With AM05, we obtain for AlCuMg2Se4 (I-42m, tetragonal) an average volume per atom of 23.8 Å3/atom.
Calculations on ordered Mg0.6Zn0.4O (R-3m, rhombohedral) with MS0 yield an average volume per atom of 9.5 Å3/atom.
Calculations on PdGdSb (F-43m, cubic) with r2SCAN yield an average volume per atom of 24.2 Å3/atom.
With PET-OMat-S (machine-learned potential), we obtain for zirconium disulfide (ZrS2) (Fd-3m, cubic) an average volume per atom of 23.9 Å3/atom.
Calculations on Ru2HfAs2 (I4/mmm, tetragonal) with r2SCAN yield an average volume per atom of 16.3 Å3/atom.
Calculations on BiSbIn2O6 (Pmn21, orthorhombic) with LDA yield an average volume per atom of 13.3 Å3/atom.
Experiment gives unstrained NbNO (P21/c) a volume of 10.65 Å³/atom (diffraction). Calculations on beta-NbNO (+1% (010) biaxial strain) with OFR2 yield an average volume per atom of 10.8 Å3/atom.
Experimentally, unstrained Te (P3121) has a volume of 33.99 Å³/atom (diffraction). With r2SCAN, we obtain for Te (P3121) (+0.5% uniaxial strain along [0001]) an average volume per atom of 36.4 Å3/atom.
Calculations on Mo6AlGe (Pm-3) with PET-OMAD-S (machine-learned potential) yield an average volume per atom of 14.8 Å3/atom.
Calculations on ordered HgS0.25Se0.5Te0.25 (R3m, rhombohedral) with rev-vdW-DF2 yield an average volume per atom of 31.2 Å3/atom.
With optB88-vdW, we obtain for MgHgO2 (R-3m) (at 8 GPa) an average volume per atom of 12.8 Å3/atom.
Calculations on bromosilane (SiH3Br) (Cmc21, orthorhombic) (under 2 GPa) with MACE-MPA-0+D3(BJ) (machine-learned potential) yield an average volume per atom of 14.8 Å3/atom.
Experimentally, CaSnO3 (Pm-3m) has a volume of 10.97 Å³/atom (diffraction). With PET-MAD-S 1.6 (machine-learned potential), we obtain for cubic perovskite calcium stannate an average volume per atom of 13.0 Å3/atom.
Calculations on ordered Mo2Si0.5Ge0.5 (I422, tetragonal) with HSE06 yield an average volume per atom of 14.7 Å3/atom.
In experiments on unstrained V3Si (Pm-3n), the volume is 13.03 Å³/atom (diffraction). With MS-PBEl, we obtain for cubic trivanadium silicide (-3% axial strain in the [110] direction) an average volume per atom of 12.8 Å3/atom.
With rVV10, we obtain for TlSbS3 (Cmc21, orthorhombic) an average volume per atom of 25.3 Å3/atom.
Calculations on InSn3O (Pm-3m, cubic) (+2% (001) biaxial strain) with GAM yield an average volume per atom of 25.0 Å3/atom.
Calculations on CdInSbS (R3m) with AM05 yield an average volume per atom of 30.5 Å3/atom.
Calculations on B2 IrAl (Pm-3m) (-0.75% uniaxial strain along [001]) with PET-OMat-S (machine-learned potential) yield an average volume per atom of 13.7 Å3/atom.
With r²SCAN0+SOC, we obtain for ordered ZnS0.25Se0.5Te0.25 (I-42m, tetragonal) (-1% axial strain in the [001] direction) an average volume per atom of 23.1 Å3/atom.
With SevenNet-0 (machine-learned potential), we obtain for ordered CaS0.5Se0.5 (P-4m2, tetragonal) an average volume per atom of 34.2 Å3/atom.
Calculations on chalcopyrite copper gallium telluride with Hartree-Fock+SOC yield an average volume per atom of 31.6 Å3/atom.
With r2SCAN, we obtain for GaPt4Ba (F-43m, cubic) an average volume per atom of 19.3 Å3/atom.
Calculations on NbTi3 (Amm2, orthorhombic) with PET-OMat-S (machine-learned potential) (remark: doubtful: it relaxed to a cell whose proportions differ from the given one's by over 8%) yield an average volume per atom of 17.6 Å3/atom.
With OFR2, we obtain for Mg3Sc (P63/mmc, hexagonal) an average volume per atom of 22.3 Å3/atom.
With MS0, we obtain for Cu3SbTe4 (C2/m, monoclinic) an average volume per atom of 22.9 Å3/atom.
Calculations on AuZr (Pmma, orthorhombic) with r2SCAN yield an average volume per atom of 19.5 Å3/atom.
With rigid-ion Morse (force field), we obtain for LiNbO3-type zinc metagermanate (R3c, rhombohedral) (+1% axial strain in the [11-20] direction) an average volume per atom of 9.5 Å3/atom.
With HISS, we obtain for Pd5Ag4 (I4/mmm) an average volume per atom of 16.1 Å3/atom.
Calculations on LaAgO (P4/nmm) with optB88-vdW yield an average volume per atom of 21.2 Å3/atom.
With r²SCAN+SOC, we obtain for AuPtRhSc (Pmmm, orthorhombic) an average volume per atom of 15.9 Å3/atom.
Calculations on Pb2Ge3C (Imm2, orthorhombic) with LDA yield an average volume per atom of 22.4 Å3/atom.